| Compound | Symmetry | System | Theory | Remark | Result | observed |
|---|---|---|---|---|---|---|
| zincblende InP | #216 | - | DFT (PBE) | - | harmonic average of the effective mass of holes over crystal directions 0.093 mₑ | hole mass = 0.6 m_e (300 K) |
| SnO2 (tin oxide) | #87 | - | SevenNet-0 (machine-learned potential) | - | ΔH_f -1.42 eV atom⁻¹ | SnO2 (rutile, P42/mnm): formation enthalpy = -580 kJ/mol |
| intermetallic InNi3 | #47 | - | PET-OMat-S (machine-learned potential) | - | G_VRH 44.96 GPa; E_Hill 122.7 GPa; Voigt-Reuss-Hill Poisson ratio ν_VRH 0.364; v_L (polycrystal) 4.779 km/s; polycrystalline shear wave velocity 2.207 km/s; Debye characteristic temperature from elastic data 314.1 K | InNi3 (P63/mmc): Debye temperature = 297 K (single crystal, calorimetric, low-temperature specific heat) |
| Hg2SSe | #156 | - | DFT (PBEsol) | doubtful | G_VRH 13.90 GPa; E_Hill 38.45 GPa; C11 73.58 GPa; C12 49.56 GPa; C13 39.68 GPa; C33 87.76 GPa | - |
| intermetallic PdAuAg6 | #123 | - | WC | - | electronic DOS in a window of about ±0.2 eV centered on the Fermi energy 0.235 states/eV per atom | - |
| Al5AsSb4 | #160 | -1% biaxial strain in the (0001) plane | DFT (PBEsol) | - | unit cell dimension a 4.252 Å; c-axis length 52.91 Å; density ρ 4.190 g/cm³; mean nearest-neighbor separation 2.592 Å; minimum distance from Al to its nearest neighbors 2.469 Å; distance from Al to its farthest first-shell neighbor 2.667 Å | - |
| NaSrLaTeO6 | #216 | - | SevenNet-0 (machine-learned potential) | - | ΔH_f -2.21 eV atom⁻¹ | - |
| intermetallic CdGa5 | #187 | - | PET-MAD-S 1.6 (machine-learned potential) | without LO-TO splitting | highest Γ-point phonon frequency 143 cm^-1 | - |
| LiInTe2 (lithium indium telluride) | #160 | -1% biaxial strain in the (0001) plane | DFT (PBE) | - | mean in-plane stress σ_∥ (positive = tensile) -0.531 GPa | - |
| Ga5Al3Se6S2 | #156 | - | SevenNet-0+D3(BJ) (machine-learned potential) | without LO-TO splitting | highest Γ-point phonon frequency 479 cm^-1 | - |
| Ba3ZrTi2O9 (barium zirconium titanium oxide) | #25 | - | DFT (PBE) | - | electron effective mass 0.76 mₑ | - |
| Hf2NbO6 (hafnium niobium oxide) | #164 | - | DFT (PBEsol) | without LO-TO splitting | highest Γ-point phonon frequency 588 cm^-1 | - |
| Al2PAs | #31 | - | GFN1-xTB (tight binding) | - | bulk modulus 69 GPa | - |
| Sn3Ge8Si3 | #8 | +0.75% uniaxial strain along [001] | SevenNet-0 (machine-learned potential) | - | strain energy 0.179 meV per atom; longitudinal stress in uniaxial tension (+) or compression (−) 0.305 GPa | - |
| intermetallic In4GaBi5 | #119 | on the lattice of In4GaSb5 | DFT (LDA) | doubtful | electronic DOS in a window of about ±0.2 eV centered on the Fermi energy 0.062 states/eV per atom | - |
| Mo4SeTe7 | Pm | - | DFT (LDA) | doubtful: it includes the strain energy of another functional's geometry | ΔH_f -0.29 eV atom⁻¹ | - |